formula & space group & system & functional & remark & result & expt. \\
\hline
CuMnO$_2$ & No. 12 & - & optB86b-vdW & - & volume per atom 11.4 Å³ per atom & volume = 11.38 Å³/atom (diffraction) \\
hexagonal Mn5Si3 & P63/mcm & - & revPBE+D3 & in its own antiferromagnetic order & magnetic moment 0.00 Bohr magnetons per atom & - \\
CoBr$_2$ & No. 164 & - & r2SCAN+D3 & D3 may have made this false & single-crystal elastic constant C33 26.2 GPa; single-crystal elastic constant C44 6.3 GPa; single-crystal elastic constant C66 22.9 GPa & - \\
rocksalt SrTe & No. 225 & - & MS2 & - & calculated bandgap energy 2.07 eV & smallest direct gap = 3.6 eV (optical spectroscopy) \\
Fe$_2$SiO$_4$ & No. 62 & - & r2SCAN0 & - & single-crystal elastic constant C33 288 GPa; single-crystal elastic constant C44 50.6 GPa; single-crystal elastic constant C66 29.3 GPa & - \\
Li$_3$NiCoMnO$_6$ & No. 5 & - & PBEsol & without LO-TO splitting & highest-frequency Γ mode without LO–TO splitting 578 cm⁻¹ & - \\
skutterudite IrAs$_3$ & - & - & optB88-vdW & - & volume per atom 19.9 Å³ per atom & volume = 18.97 Å³/atom (diffraction) \\
YbVO4 & I41/amd & - & SCAN & - & volume per atom 12.7 Å³ per atom & volume = 12.87 Å³/atom (diffraction) \\
cubic Laves phase ScCo$_2$ & - & - & RPBE & - & lattice parameter along the a axis 6.970 Å & a = 6.928 Å (MgCu2 type) \\
marcasite-type OsP$_2$ & - & - & HSE06 & - & heat of formation -0.69 eV atom⁻¹ & formation enthalpy = -33 kcal/mol (298 K) \\
phenacite-type Li$_2$MoO$_4$ & - & - & RPBE & - & longitudinal wave velocity v$_l$ 4.73 km/s; transverse acoustic velocity 2.56 km/s; T$_D$ 345 K & - \\
α-MnMoO4 & C2/m & - & optB88-vdW & - & volume per atom 14.1 Å³ per atom & volume = 14.23 Å³/atom (diffraction) \\
Gd$_4$GaSbS$_9$ & No. 41 & - & r2SCAN+D4 & - & volume per atom 22.2 Å³ per atom & volume = 22.16 Å³/atom (293 K, diffraction) \\
BaGa$_4$Se$_7$ & No. 7 & - & rVV10 & - & calculated bandgap energy 1.25 eV & band gap = 2.64 eV \\
BaMn$_2$P$_2$ & No. 139 & - & optB86b-vdW & - & G (polycrystalline average) 50.5 GPa; Young's modulus (isotropic average) 128 GPa; aggregate Poisson's ratio 0.269; single-crystal elastic constant C11 151 GPa; single-crystal elastic constant C12 75.2 GPa; single-crystal elastic constant C13 66.5 GPa & - \\
pyrite-type NiSe$_2$ & No. 205 & - & r2SCAN0 & - & calculated bandgap energy 3.01 eV & - \\
Cr$_2$(SO$_4$)$_3$ & No. 148 & - & revTPSS & in its own antiferromagnetic order & magnetic moment 0.00 Bohr magnetons per atom & - \\
orthorhombic V$_2$O$_5$ & No. 59 & - & revPBE+D3 & - & lattice parameter along the a axis 3.545 Å; lattice constant b 11.613 Å; c 4.416 Å & a = 3.564, b = 11.512, c = 4.368 Å (292 K, diffraction, on the paper's own axes) \\
Cu2ZnSnSe4 & I-42m & - & r2SCAN+rVV10 & - & heat of formation -0.46 eV atom⁻¹ & Cu2ZnSnSe4 (I-4): formation enthalpy = -392 kJ/mol (calorimetry of direct synthesis from the elements) \\
SbSBr & Pnma & on the r2SCAN+rVV10 structure & DD-r2SCANH with spin-orbit coupling & - & calculated E$_g$ (direct) 2.70 eV & band gap = 2.2 eV (single crystal, photoconductivity spectrum) \\
mixed-valence perovskite CsAuCl$_3$ & - & - & SCAN & - & lattice parameter along the a axis 7.456 Å; c 10.899 Å & a = 7.51, c = 10.89 Å (K7_6) \\
InPS$_4$ & No. 82 & - & r2SCAN+D4 & - & calculated bandgap energy 2.86 eV & band gap = 3.44 eV \\
CsTa3O12Se2 & P-3m1 & - & revTPSS & - & volume per atom 16.3 Å³ per atom & volume = 15.47 Å³/atom (293 K, diffraction) \\
CsBiGeS$_4$ & No. 14 & - & r2SCAN0 & - & volume per atom 29.9 Å³ per atom & volume = 28.72 Å³/atom (153 K, diffraction) \\